Calculated properties

When Li<sub>2</sub>ClBr (space group R-3m) is calculated with r²SCAN+rVV10, the average volume per atom is 18.2 Å³ per atom. Measurements on unstrained KAlSiO4 (P63) find a volume of 14.32 Å³/atom (diffraction). When KAlSiO<sub>4</sub> (space group I-4) (+1.2% biaxial strain in the (110) plane) is calculated with PBEsol, the average volume per atom is 15.6 Å³ per atom. We ran HSE06 on SnPtO4 (space group Cmmm) and found that its calculated bandgap is 1.41 eV. We ran r²SCAN+D3(BJ) on Hf2PS2 (space group R-3m) (remark: without LO-TO splitting) and found that its highest Γ-point phonon frequency is 395 cm⁻¹. We ran PBEsol on Y<sub>2</sub>AsN (space group P4/mmm) (remark: without LO-TO splitting) and found that its highest Γ-point phonon frequency is 294 cm⁻¹. We ran HSE12s on LaMo2Sn2C (space group P4/mmm) and found that its density of states N(E) averaged over approximately E<sub>F</sub> ± 0.2 eV is 0.386 states/eV per atom, its arithmetic mean of the Voigt and Reuss shear moduli is 91.97 GPa, its polycrystalline Young's modulus (Hill) is 229.3 GPa, its C<sub>11</sub> is 323.0 GPa, its C<sub>12</sub> is 78.67 GPa and its C<sub>13</sub> is 85.76 GPa. We ran r2SCAN on Al4SbBi3 (space group P-43m) and found that its average volume per atom is 31.5 Å³ per atom. We ran PBEsol+SOC on AuB (space group P4/nmm) (on the lattice of IrB) and found that its calculated bandgap is 0.00 eV. When SrCaGe (space group F-43m) (on the lattice of SrCaSi) is calculated with HSE06, the calculated E<sub>g</sub>^dir is 0.908 eV. When NaLiCuPS<sub>4</sub> (space group I-4) is calculated with PBEsol, the calculated bandgap is 1.90 eV. When RbAuSe<sub>2</sub>O<sub>8</sub> (space group P-1) is calculated with PBE0, the calculated bandgap is 4.40 eV. When chalcopyrite cadmium silicon phosphide (-1% biaxial strain in the (001) plane) is calculated with PBEsol, the strain-induced change in total energy is 1.475 meV per atom and the half-trace of the in-plane stress tensor (compression negative) is -1.072 GPa.